Computed values

PBE+D3(BJ) gives BiTaTe₂Se₂ (space group No. 156) a volume of 26.1 Å³ per atom. DFT (r2SCAN) gives ordered Hf₀.₇₅Ti₀.₂₅O₂ (space group No. 221) a formation energy of -3.63 eV per atom. SevenNet-l3i5 (machine-learned potential) gives Zr4S7Se (space group R3m) (remark: without LO-TO splitting) a highest zone-center phonon frequency of 327 cm⁻¹. DFT (PBE) predicts that HfMoN₂ (space group No. 164) has a bulk modulus of 285 GPa. When unstrained MnS (NaCl type, Fm-3m) is measured, the Debye temperature is 419 K (from elastic constants). DFT (PBEsol) gives MnS (space group No. 194) (at the lattice parameters of MnSe) a transverse speed of sound in a polycrystal of 2.451 km/s and an elastic Debye temperature of 311.4 K. DFT (r2SCAN) gives Pb₂CGe (space group No. 8) a mean distance from the Pb site to its first shell of neighbours of 2.366 Å. GW (G0W0 from PBE) gives ZrGeO₄ (space group No. 115) (under 12 GPa pressure) a calculated smallest direct gap of 2.646 eV. DFT (PBEsol) predicts that GeTi₃O₈ (space group No. 160) ((0001) in-plane biaxial strain of +1.2%) has a strain normal to the (0001) plane of -1.459 %. PBE0 predicts that marcasite FeS₂ (uniaxial strain ε = +1.6% along [001]) has a calculated band gap of 2.89 eV. DFT (PBEsol) gives Ti₂PdAu (space group No. 25) a formation energy of -0.49 eV per atom. DFT (PBE) gives HfZr₂O₆ (space group No. 139) a lattice constant a of 3.608 Å, a lattice constant c of 15.31 Å, a density of 7.614 g/cm³ and a mean distance to the nearest neighbour of 2.207 Å. PBE+D3 gives ordered Bi₂Se₁.₅Te₁.₅ (space group No. 6) (+1.5% (001) biaxial strain, out-of-plane dimension fixed) (remark: doubtful: the k-points may have missed a band edge, or a crossing of bands) a mean electron effective mass of 0.13 electron masses. DFT (PBEsol) predicts that Hf₅CoSn₃ (space group No. 193) has a calculated band gap of 0.00 eV. DFT (PBE) predicts that ScGaAl₂N₄ (space group No. 6) ((001) in-plane biaxial strain of -1.6%) has a lowest optical phonon at the zone centre (negative if imaginary) of 135.7 cm⁻¹, a mean electronic relative permittivity of 5.515 and a long-wavelength refractive index (mean over directions) of 2.348. GW (G0W0 from PBE) predicts that ordered AlP₀.₅Sb₀.₅ (space group No. 160) ((0001) in-plane biaxial strain of +1%) has a calculated band gap of 1.08 eV. DFT (PBE) gives Ge₂SiC (space group No. 156) (under 8 GPa pressure) a volume of 16.7 Å³ per atom. DFT (PBEsol) gives Ti4Co5Ni (space group P4/mmm) (+1% biaxial strain in the (110) plane) a strain normal to the (110) plane of -0.810 %. DFT (PBEsol) predicts that tetragonal BaTiO3 (space group P4mm) (+1% biaxial strain in the (110) plane) has an energy relative to the unstrained cell of 1.913 meV/atom and a mean in-plane stress, positive in tension of 2.721 GPa. DFT (PBE) gives NaLaPd₁₀ (space group No. 191) (remark: doubtful: it includes the strain energy of another functional's geometry) a formation energy of -0.26 eV per atom. optB88-vdW gives Al3B5N8 (space group Cm) (+1% uniaxial strain along [100]) (remark: doubtful) a hole mass (harmonic mean over directions) of 0.736 m_e. DFT (PBE) predicts that polarite (BiPd) (ε = +1.5% along [100], all other strain components zero) has a mean distance to the nearest neighbour of 2.912 Å, a shortest distance from Bi to its first shell of neighbours of 2.889 Å and a longest distance from Bi to its first shell of neighbours of 3.293 Å. Experimentally, YN (Fm-3m) has a density of 5.89 g/cm³ (X-ray density). DFT (PBE) gives YN (space group No. 216) a density of 4.653 g/cm³, a mean distance to the nearest neighbour of 2.285 Å, a lattice constant a of 5.276 Å and a shortest distance from Y to another atom of 2.285 Å. Measurements on LaLuO3 (Pnma) find an optical gap of 5.6 eV (at an unstated temperature, on a single crystal). DFT (PBE) predicts that LaLuO₃ (space group No. 156) ((0001) in-plane biaxial strain of +1.2%) has a calculated smallest direct gap of 4.399 eV. BLYP predicts that Sc₂In₂GaN₅ (space group No. 160) ((0001) in-plane biaxial strain of +1.5%) has a volume of 12.7 Å³ per atom.